DFT-r2SCAN predicts that Sn$_{2}$Ge$_{3}$SiN$_{8}$ in Cm, #8 has a volume per atom of 10.7 A^3/atom. DFT-PBEsol predicts that B$_{2}$S$_{2}$Te in I4$_{1}$md, #109 (P = 3 GPa) has a volume per atom of 15.8 A^3/atom. DFT-r2SCAN gives SbAlNP in P3m1, #156 a volume per atom of 19.9 A^3/atom. DFT-PBEsol gives SnZnN$_{2}$ in R3m, #160 a volume per atom of 13.5 A^3/atom. DFT-PBEsol gives ZnCdAsCl in R3m, #160 a volume per atom of 25.4 A^3/atom. PBE+D3(BJ) predicts that Ta2W2Se5Te3 in P3m1 (-1.5% biaxial strain in the (0001) plane) has a volume per atom of 21.6 A^3/atom. MACE-MPA-0 (machine-learned potential) gives Cd2SeS in Pmn21 a volume per atom of 28.2 A^3/atom. DFT (LDA) predicts that CsCl-type ZnAu (P = 15 GPa) has a volume per atom of 13.8 A^3/atom. In experiments on ZnAu (Pm-3m) at ambient pressure, the volume is 16.23 Å³/atom (diffraction). rVV10+U predicts that Hf$_{2}$LaKO$_{6}$ in Amm2, #38 has a volume per atom of 14.3 A^3/atom. PBE+U gives Mn$_{3}$La$_{2}$K$_{2}$O$_{10}$ in I4/mmm, #139 a volume per atom of 12.9 A^3/atom. DFT (LDA) predicts that WSnO$_{5}$ in Pm, #6 has a volume per atom of 12.9 A^3/atom. PET-MAD-S 1.6 (machine-learned potential) gives AuPtBa$_{2}$As$_{2}$ in P$\bar{6}$m2, #187 a volume per atom of 26.7 A^3/atom. SevenNet-l3i5 (machine-learned potential) gives Ni$_{3}$Fe$_{3}$CoMn in P$\bar{4}$m2, #115 (remark: not the ground state) a volume per atom of 11.0 A^3/atom. DFT-PBEsol gives GeMgO₆SnZn in R3, rhombohedral a volume per atom of 10.7 A^3/atom. SevenNet-0 (machine-learned potential) predicts that rock-salt NaBr has a volume per atom of 27.4 A^3/atom. As measured, it has a volume of 26.64 Å³/atom (diffraction). DFT (LDA) gives SnTiSi$_{2}$O$_{8}$ in P3, #143 a volume per atom of 17.8 A^3/atom. SevenNet-l3i5 (machine-learned potential) predicts that Cu2GeO4 in I-42m (remark: doubtful: it relaxed to a cell whose proportions differ from the given one's by over 8%) has a volume per atom of 12.5 A^3/atom. DFT-r2SCAN gives Al$_{8}$P$_{2}$As$_{3}$Sb$_{3}$ in P3m1, #156 a volume per atom of 24.6 A^3/atom. PBE+rVV10L gives Sn$_{2}$SeTe in Amm2, #38 (-1.5% biaxial strain parallel to (001)) a volume per atom of 28.4 A^3/atom. PET-OMat-S (machine-learned potential) gives Zn$_{3}$CdSTe$_{3}$ in Pm, #6 (-1% biaxial strain parallel to (001)) a volume per atom of 28.3 A^3/atom. MACE-MPA-0 (machine-learned potential) predicts that MoWGeSi$_{3}$ in Amm2, #38 has a volume per atom of 13.9 A^3/atom. DFT-PBEsol predicts that Ga2NAs in P3m1 (-2.4% biaxial strain in the (0001) plane) has a volume per atom of 16.0 A^3/atom. PET-OMAD-S (machine-learned potential) predicts that sphalerite-type CdTe (+0.5% biaxial strain parallel to (110)) has a volume per atom of 34.5 A^3/atom. Measurements on unstrained CdTe (F-43m) find a volume of 34.01 Å³/atom (diffraction). PET-OMat-S (machine-learned potential) predicts that Cl₆K₂PbSn in P4/mmm, tetragonal has a volume per atom of 36.0 A^3/atom.